formula; symmetry; case; method; remark; result; expt.
Rh2GeAs; Pmn2_1, No. 31; (001) face; r2SCAN; -; specific surface energy 1.6 J/m2; -
TlAg47S24; Amm2, No. 38; -; r²SCANh; -; "ρ 6.75 g cm⁻³; E_hull (compound itself excluded from the hull) 12 meV per atom"; -
SmUN2; R-3m, No. 166; -; r2SCAN; 4f moments left out; "largest atomic magnetic moment 1.59 Bohr magnetons; magnetic polarization J 0.00 T; magnitude of the spin polarisation P at the Fermi energy 0.00 %; energy by which FM order is favored over the best competing order -38 meV per magnetic atom"; -
Ca8Ge15RuO40; Pm, No. 6; -; r²SCANh; -; volume per atom 11 Å^3/atom; -
InTe; P-6m2, No. 187; -; r²SCAN+rVV10; -; volume per atom 36 Å^3/atom; InTe (Fm-3m): volume = 29.22 Å³/atom (diffraction)
Ba2MoO5; Pna21; -; r²SCAN+U; -; "modulus of rigidity 38 GPa; elastic modulus 97 GPa"; -
CoNi2Se; P4/nmm, No. 129; elements: metals; r2SCAN; -; lowest formation energy of an A_B + B_A antisite defect pair 0.21 eV; -
La12CoNi9Ir2Al12; Pm; (10-1) surface; r2SCAN; -; r2SCAN molecular adsorption energy of CH4 -0.15 eV; -
Sr15HgW8O40; P1; -; r2SCAN; -; "ρ 6.78 g cm⁻³; E_hull (compound itself excluded from the hull) 28 meV per atom; E_coh 6.06 eV atom⁻¹"; -
Li4Hg16Zn13Mn2Se32; Cmm2, No. 35; -; r²SCAN+rVV10; -; volume per atom 25 Å^3/atom; -
Nd3BeAlS7; P6_3, No. 173; -; r2SCAN; -; bulk modulus K 60 GPa; -
Sr16AuZr7O32; P-1, No. 2; -; r²SCAN0; -; volume per atom 15 Å^3/atom; -
Hf7Ta2C6Te3; P6_3/mcm, No. 193; -; r2SCAN; -; calculated E_g 0.0 eV; -
MgNiIn4Al4F30; P-1, No. 2; -; HSE06; -; calculated E_g (with SOC) 3.39 eV; -
Ba7ThTa15MoO48; P3; -; r2SCAN; the magnetic order is undecided; "largest atomic magnetic moment 1.63 Bohr magnetons; magnetic polarization J 0.03 T; energy by which FM order is favored over the best competing order 0.0 meV per magnetic atom"; -
W3SeS5; Cmc21; -; HSE06+D3; -; ΔE_f -0.9 eV atom⁻¹; -